Simulation summary

ordered Ba0.5Sr1.5MgSb2 (Cm)
functional: DFT-HSE06
volume per atom: 35.5 Å³ per atom

Al3CuNi2 (P-3m1)
functional: DFT-r2SCAN
volume per atom: 12.1 Å³ per atom

Cl6HgNa2Pb (R3), +1.5% uniaxial strain along [1-100]
functional: DFT-PBEsol
volume per atom: 26.7 Å³ per atom

Au4MgSn (F-43m)
functional: DFT-HSE06
volume per atom: 19.9 Å³ per atom

AsIn4NP2 (P-4m2)
functional: DFT-PBEsol
volume per atom: 23.1 Å³ per atom

A15 V3Si (Pm-3n), -1% uniaxial strain along [110]
functional: DFT-r2SCAN
volume per atom: 12.8 Å³ per atom
experiment: unstrained V3Si (Pm-3n): volume = 13.03 Å³/atom (diffraction)

PtRh2 (P-3m1)
functional: OFR2
volume per atom: 14.1 Å³ per atom

4H hexagonal metallic silver
functional: optB88-vdW
volume per atom: 17.6 Å³ per atom
experiment: volume = 18.04 Å³/atom (diffraction)

zinc-blende beryllium monoxide
functional: PET-OMat-S+D3(BJ) (machine-learned potential)
volume per atom: 6.9 Å³ per atom
experiment: BeO (P63mc): volume = 6.90 Å³/atom (diffraction)

La3SSe2Te3Tl3 (Cm)
functional: optB88-vdW
volume per atom: 34.6 Å³ per atom

Fe6InSi (P4/mmm)
functional: DFT-PBEsol
volume per atom: 11.8 Å³ per atom

Cu5In (P2/m)
functional: DFT-HSE06
volume per atom: 13.5 Å³ per atom

Al3Ni5 (Cmmm), +1% biaxial strain in the (100) plane
functional: DFT-PBEsol
volume per atom: 11.4 Å³ per atom

dihafnium silicide (I4/mcm)
functional: DFT-HSE06
volume per atom: 18.7 Å³ per atom

NaKHgTe (F-43m)
functional: DFT-r2SCAN
volume per atom: 31.7 Å³ per atom

Sc6Se12Te (R-3)
functional: DFT-r2SCAN
volume per atom: 24.5 Å³ per atom

Au2SbSn (R-3m), -0.75% biaxial strain in the (11-20) plane
functional: DFT-r2SCAN
volume per atom: 22.9 Å³ per atom

AgMoTaW (Pm)
functional: r2SCAN+rVV10
volume per atom: 16.6 Å³ per atom

Al4NP3 (Amm2), at 8 GPa
functional: MACE-MPA-0 (machine-learned potential)
volume per atom: 16.5 Å³ per atom

CaFeOS (P2_1), +2.4% biaxial strain in the (100) plane
functional: DFT-r2SCAN
volume per atom: 18.0 Å³ per atom
experiment: unstrained CaFeOS (P63mc): volume = 17.29 Å³/atom (293 K, diffraction)

ClF3Li2Pd (Amm2)
functional: r2SCAN+D3(BJ)-ATM
volume per atom: 13.8 Å³ per atom

ScAu4Zn (P-1)
functional: HSE03
volume per atom: 17.6 Å³ per atom

Ruddlesden-Popper dibarium stannate (I4/mmm), -1.6% biaxial strain in the (001) plane
functional: optB88-vdW
volume per atom: 16.9 Å³ per atom
experiment: unstrained Ba2SnO4 (I4/mmm): volume = 16.17 Å³/atom (diffraction)

Se2Te (C2/m), -1% uniaxial strain along [001]
functional: rVV10
volume per atom: 28.6 Å³ per atom